r2SCAN+D3(BJ) run on monoclinic GaAl2As2P (Cm, No. 8) finished: directionally averaged hole effective mass (harmonic mean) = 0.260 m₀
r2SCAN+D3(BJ) run on trigonal HfSnS4 (P-3m1, No. 164), +1.6% [11-20] uniaxial strain finished: strain energy Es = 2.293 meV/atom, applied uniaxial stress (σ > 0 for tension) = 2.080 GPa
MACE-MPA-0 (machine-learned potential) run on rock-salt scandium monosulfide, biaxial ε∥ = +2%, (001) plane finished: lowest ω_opt(Γ) (< 0 if imaginary) = 234.8 cm⁻¹
RPBE run on platinum diselenide, nanosheet, in-plane strain: -1%, biaxial finished: theoretical direct gap Eg,dir = 1.561 eV
PBE0@PBE run on In3Al2GaSe4Te2, nanosheet, +3% uniaxial strain along the shortest lattice vector, other dimensions fixed finished: theoretical bandgap = 2.85 eV
PBEsol run on rhombohedral TiAlO3 (R3c, No. 161), +3% [1-100] uniaxial strain finished: density of states within about 0.2 eV of the Fermi energy = 0.507 states/eV per atom, spin polarization near EF = 99.77 %, largest single-site spin moment (m_max) = 0.675 Bohr magnetons, strain energy Es = 6.183 meV/atom, applied uniaxial stress (σ > 0 for tension) = 6.925 GPa
PBE run on D022 VPd3 (I4/mmm), on the lattice of TaPd3 finished: density of states within about 0.2 eV of the Fermi energy = 0.871 states/eV per atom, average electron speed at the Fermi level = 2.902 10⁵ m/s, spin polarization near EF = 40.23 %, largest single-site spin moment (m_max) = 0.739 Bohr magnetons
GFN1-xTB (tight binding) run on hcp ruthenium, biaxial ε∥ = -1.5%, (10-10) plane (remark: without LO-TO splitting) finished: highest optical phonon frequency at Γ = 232 cm⁻¹
PBEsol run on tetragonal PrBi2O4I (P4/mmm, No. 123), -0.5% [100] uniaxial strain finished: net spin moment = 0.23 μB/atom
PBE run on hexagonal WReSe2Te2 (P-6m2, No. 187) (remark: doubtful: it includes the strain energy of another functional's geometry) finished: E_f = -0.14 eV/atom
PBE run on CdO (F-43m) finished: average volume per atom = 17.1 Å³/atom [measured: CdO (Fm-3m): volume 12.95 Å³/atom (diffraction)]
r²SCAN run on trigonal AuCu3Sn4 (P-3m1, No. 164) finished: theoretical bandgap = 0.00 eV